Crystal & Symmetry & System & observed & Theory & Remark & Result \\
\hline
In2AlSbAs2 & P3m1 & - & - & WC & - & theoretical energy gap 0.0 eV \\
lutetium niobate & P$\bar{4}$m2, #115 & - & - & GGA-PBEsol & - & volume per atom 11 Å^3/atom \\
ordered Zr$_{0.5}$Ti$_{0.5}$O$_{2}$ & Pmn2$_{1}$, #31 & - & Zr0.5Ti0.5O2 (alloy, Pbcn): band gap 3.65 eV (diffuse reflectance at room temperature) & GGA-PBEsol & - & theoretical minimum vertical band gap 3.248 eV \\
As$_{2}$CSe$_{5}$Sn & P3m1, #156 & - & - & HSE & doubtful: the gap is so narrow that the bands may be crossed or inverted & theoretical energy gap 0.1 eV \\
CdZn2Te3 & P3m1 & -2% uniaxial strain along [1-100] & - & GGA-PBE & - & theoretical energy gap 0.7 eV \\
Co$_{2}$FePd & P4/mmm, #123 & - & - & EAM (force field) & - & G$_{H}$ 54.10 GPa; Young's modulus (Voigt–Reuss–Hill average) 146.4 GPa; C$_{11}$ 200.6 GPa; C$_{12}$ 149.2 GPa; C$_{13}$ 147.8 GPa; C$_{33}$ 200.9 GPa \\
TiSnS3Te & P3m1 & +0.5% biaxial strain in the (0001) plane & - & PBE+D3(BJ) & doubtful & N(E) within ~0.2 eV of E$_{F}$ 0.186 states/eV per atom \\
ordered Ga$_{0.5}$Al$_{0.5}$P & R3m, #160 & - & - & GGA-PBE & - & C$_{33}$ 162.9 GPa; C$_{44}$ 43.25 GPa; Poisson's ratio from the Hill-averaged bulk and shear moduli 0.245; empirical Vickers hardness estimate 7.387 GPa; polycrystalline longitudinal elastic wave velocity v$_{l}$ 6.781 km s⁻¹; polycrystalline shear wave velocity 3.939 km s⁻¹ \\